At the hybrid DFT (HSE06) level, Sb on the Nb site in a sheet of NbSn3S8 (substitution level 1/4) shows a calculated width of the largest electronic gap close to E_F of 0.840 eV and a calculated ε(lowest unoccupied) − ε(highest occupied) of 0.497 eV.

According to hybrid DFT (HSE06), Cd on the Cu site in Li5CuO4 (C2/m, monoclinic) (substitution level 1/7) has a calculated width of the largest electronic gap close to E_F of 1.707 eV, a calculated ε(lowest unoccupied) − ε(highest occupied) of 1.707 eV, a total magnetic moment per cell of 1 Bohr magnetons and a largest single-site spin moment (m_max) of 0.204 Bohr magnetons.

According to hybrid DFT (HSE06), the neutral Cl vacancy (4-fold site) in RbBeCl3 (C2/m, monoclinic) (30-atom host supercell) has a calculated width of the largest electronic gap close to E_F of 4.359 eV, a calculated ε(lowest unoccupied) − ε(highest occupied) of 1.806 eV, a total magnetic moment per cell of 1 Bohr magnetons and a largest single-site spin moment (m_max) of 0.181 Bohr magnetons.

At the r2SCAN+rVV10 level, the neutral Br vacancy in a sheet of YFBr2 (36-atom host supercell) shows a calculated width of the largest electronic gap close to E_F of 3.819 eV and a calculated ε(lowest unoccupied) − ε(highest occupied) of 0.357 eV.

At the HISS+SOC level, Al on the Sb site in tetradymite-type Sb2SeTe2 (12.5% Al-doped) shows a calculated width of the largest electronic gap close to E_F of 0.612 eV and a calculated ε(lowest unoccupied) − ε(highest occupied) of 0.612 eV. Experimentally, undoped Sb2SeTe2 (R-3m) has a band gap of 0.34 eV (296 K, optical transmission).

According to WC, double perovskite MgLa2GeO6 has a calculated width of the largest electronic gap close to E_F of 4.308 eV and a calculated ε(lowest unoccupied) − ε(highest occupied) of 4.308 eV.

At the r2SCAN+rVV10 level, Pb substituting for Sn in Na3Sn2F6Cl (R-3c) (1 in 4) shows a calculated width of the largest electronic gap close to E_F of 3.356 eV and a calculated ε(lowest unoccupied) − ε(highest occupied) of 3.356 eV. Measurements on undoped Na3Sn2F6Cl (R-3c) find an optical gap of 3.88 eV (UV-vis-NIR diffuse reflectance edge).

According to DFT (LDA), Ag on the Cu site in RbK3Cu2As2 (Pm, monoclinic) (substitution level 1/8) has a calculated width of the largest electronic gap close to E_F of 0.931 eV and a calculated ε(lowest unoccupied) − ε(highest occupied) of 0.931 eV.

At the r2SCANh level, ordered Ga0.75Al0.25P (I212121, orthorhombic) shows a calculated width of the largest electronic gap close to E_F of 2.364 eV and a calculated ε(lowest unoccupied) − ε(highest occupied) of 2.364 eV.

According to HSE06+D3(BJ), As on the Te site (site 5 of 5) in ordered Bi2S0.5Te2.5 (P1, triclinic) (substitution level 1/15) has a calculated width of the largest electronic gap close to E_F of 0.670 eV and a calculated ε(lowest unoccupied) − ε(highest occupied) of 0.000 eV.

At the HSEsol level, ordered In0.75Ga0.25P (I212121, orthorhombic) shows a calculated width of the largest electronic gap close to E_F of 1.599 eV and a calculated ε(lowest unoccupied) − ε(highest occupied) of 1.599 eV. Experimentally, In0.75Ga0.25P (P63mc) has a band gap of 1.6 eV (nanostructure, 10 K, photoluminescence assigned to band-to-band emission).

At the evGW@r2SCAN level, neutral antisite Te on the Se sublattice in ordered CaTe0.75Se0.25 (Pm-3m, cubic) (32-atom host supercell) shows a calculated width of the largest electronic gap close to E_F of 3.146 eV and a calculated ε(lowest unoccupied) − ε(highest occupied) of 3.146 eV.

According to DFT (r2SCAN), Cl on the O site (site 2 of 6) in Ca4LaB3O10 (Cm, monoclinic) (substitution level 1/20) has a calculated width of the largest electronic gap close to E_F of 2.369 eV and a calculated ε(lowest unoccupied) − ε(highest occupied) of 1.688 eV.

According to DFT (LDA), Te on the Se site (site 2 of 2) in 3R-GaSe (substitution level 1/14) has a calculated width of the largest electronic gap close to E_F of 0.702 eV and a calculated ε(lowest unoccupied) − ε(highest occupied) of 0.702 eV. In the lab, undoped GaSe (R3m) shows a band gap of 2.0 eV.

At the hybrid DFT (HSE06) level, neutral O in an interstitial position in In4Ga3BP8 (P2, monoclinic) (32-atom host supercell) shows a calculated width of the largest electronic gap close to E_F of 1.716 eV and a calculated ε(lowest unoccupied) − ε(highest occupied) of 1.716 eV.

According to DFT (PBEsol), Cs on the Rb site in RbCuO2 (C2/c, monoclinic) (substitution level 1/8) has a calculated width of the largest electronic gap close to E_F of 0.902 eV and a calculated ε(lowest unoccupied) − ε(highest occupied) of 0.902 eV.

At the DD-r2SCANH level, S substituting for Te in AuSbTe (C2/c) (1 in 12) shows a calculated width of the largest electronic gap close to E_F of 0.769 eV and a calculated ε(lowest unoccupied) − ε(highest occupied) of 0.769 eV.

According to hybrid DFT (HSE06), As on the vanadium site in zircon-type ScVO4 (substitution level 1/8) has a calculated width of the largest electronic gap close to E_F of 4.411 eV and a calculated ε(lowest unoccupied) − ε(highest occupied) of 4.411 eV. Experimentally, undoped ScVO4 (I41/amd) has an optical gap of 3.49 eV (77 K, lowest band of the luminescence excitation spectrum).

At the DFT (r2SCAN) level, Ga4Al3P4As3 (Cm, monoclinic) shows a calculated width of the largest electronic gap close to E_F of 1.771 eV and a calculated ε(lowest unoccupied) − ε(highest occupied) of 1.771 eV.

At the DFT (LDA) level, K4Ta3NbO12 (Im-3m) shows a calculated width of the largest electronic gap close to E_F of 1.839 eV and a calculated ε(lowest unoccupied) − ε(highest occupied) of 1.839 eV.

At the HSE06+D3(BJ) level, Pd on the Pt site in 1T-PtS2 (P-3m1, trigonal) (5.56% Pd-doped) (remark: doubtful: it relaxed to a cell whose proportions differ from the given one's by over 8%) shows a calculated width of the largest electronic gap close to E_F of 0.392 eV and a calculated ε(lowest unoccupied) − ε(highest occupied) of 0.392 eV. Experiment gives undoped PtS2 (P-3m1) a band gap of 0.7 eV (powder, quoted from Hulliger).

At the HSE06+D3(BJ) level, Bi5SbSe2Te7 (P1, triclinic) shows a calculated width of the largest electronic gap close to E_F of 0.660 eV and a calculated ε(lowest unoccupied) − ε(highest occupied) of 0.660 eV.

At the DSH level, Sr substituting for La in CsRbLa2O4 (P-6m2) (1 in 8) shows a calculated width of the largest electronic gap close to E_F of 4.153 eV, a total magnetic moment per cell of 1 Bohr magnetons and a largest single-site spin moment (m_max) of 0.206 Bohr magnetons.

At the mBEEF level, Zr on the Ta site (site 2 of 2) in SrTa4O11 (P6322, hexagonal) (substitution level 1/8) shows a calculated width of the largest electronic gap close to E_F of 2.728 eV and a calculated ε(lowest unoccupied) − ε(highest occupied) of 0.948 eV.

According to hybrid DFT (HSE06), the neutral Al vacancy (site 3 of 3) in GaAl4B3P8 (Cm, monoclinic) (32-atom host supercell) (remark: doubtful: the cell, or its vacuum, may be too small for this result) has a calculated width of the largest electronic gap close to E_F of 0.581 eV, a calculated ε(lowest unoccupied) − ε(highest occupied) of 0.299 eV, a total magnetic moment per cell of 0.999 Bohr magnetons and a largest single-site spin moment (m_max) of 0.310 Bohr magnetons.

According to TASK, Bi on the Mg site in bridgmanite (MgSiO3) (substitution level 1/8) has a calculated width of the largest electronic gap close to E_F of 4.602 eV and a calculated ε(lowest unoccupied) − ε(highest occupied) of 1.574 eV. As measured, undoped MgSiO3 (enstatite, Pbca) has a band gap of 8.8 eV (300 K, normal-incidence specular reflectance).

At the HISS level, the neutral O vacancy (site 2 of 4) in LaScGe2O7 (C2, monoclinic) (33-atom host supercell) shows a calculated width of the largest electronic gap close to E_F of 5.022 eV and a calculated ε(lowest unoccupied) − ε(highest occupied) of 5.022 eV.

According to hybrid DFT (HSE06), Au on the B site (site 1 of 2) in BN (P-6m2, hexagonal) (3.12% Au-doped) has a calculated width of the largest electronic gap close to E_F of 2.526 eV and a calculated ε(lowest unoccupied) − ε(highest occupied) of 1.955 eV. In the lab, undoped BN (P-6m2) shows an optical gap of 6.04 eV (deep-UV cryogenic micro-photoluminescence of the exciton).

According to DFT (PBEsol), a sheet of VPO5 has a calculated width of the largest electronic gap close to E_F of 1.694 eV and a calculated ε(lowest unoccupied) − ε(highest occupied) of 1.694 eV.

At the hybrid DFT (HSE06) level, As substituting for P in Sr2CaP2O8 (R-3m) (1 in 8) shows a calculated width of the largest electronic gap close to E_F of 7.160 eV and a calculated ε(lowest unoccupied) − ε(highest occupied) of 7.160 eV.

According to DFT (LDA), a sheet of CaPb2O2Cl2 has a calculated width of the largest electronic gap close to E_F of 2.913 eV and a calculated ε(lowest unoccupied) − ε(highest occupied) of 2.913 eV.

At the evGW0@r2SCAN level, Pb on the Ga site (site 2 of 2) in BaGa4O7 (Pmn21, orthorhombic) (substitution level 1/16) (remark: doubtful) shows a calculated width of the largest electronic gap close to E_F of 2.456 eV.